DFT results

monoclinic BaSe2S in Cc, No. 9 by DFT-PBEsol -> static permittivity 20
BaSr4O5 in C2/m by DFT-PBEsol -> static permittivity 25
orthorhombic BaCdSnO4 in Pmc21, No. 26 by DFT-r2SCAN -> static permittivity 13
CsHS in P21/m by DFT-r2SCAN -> static permittivity 6
orthorhombic ZnTiO3 in Cmc21, No. 36 by DFT-r2SCAN -> static permittivity 119 [experimental value: ZnTiO3 (R-3): static permittivity = 19 (ceramic, at 10 GHz)]
perovskite BiInO3 in Pna21, No. 33 by DFT-r2SCAN -> static permittivity 44 [experimental value: BiInO3 (Pnma): static permittivity = 45 (film, impedance analyser)]
triclinic Cd2Zn4SeS5 in P1, No. 1, +3% uniaxial deformation along [001], cell otherwise fixed by DFT-r2SCAN -> static permittivity 9
rhombohedral Lu2OSeF2 in R-3m, No. 166 by DFT-PBEsol -> static permittivity 16
monoclinic MgCdZnTe2Se in C2, No. 5 by DFT-r2SCAN -> static permittivity 9
rhombohedral Na2Li2SrP2 in R-3m, No. 166 by SG4 (remark: doubtful) -> static permittivity 16
ScAgSSe in Cm by DFT-PBEsol (remark: doubtful) -> static permittivity 24
orthorhombic NaAlPoTe in Ima2, No. 46 by r2SCAN+D3(BJ)-ATM -> static permittivity 17
orthorhombic BaAl2Se2Te2 in Cccm, No. 66, ε_[100] = +1%, uniaxial by DFT-PBEsol -> static permittivity 10
monoclinic CsIS2O in Cm, No. 8 by DFT-PBEsol (remark: doubtful) -> static permittivity 11
monoclinic LuInO3 in P21/m, No. 11, at the lattice parameters of LuYO3 by DFT-PBEsol -> static permittivity 13
K3VO4 in I-42m, +2% biaxial strain in the (001) plane by DFT-PBEsol -> static permittivity 7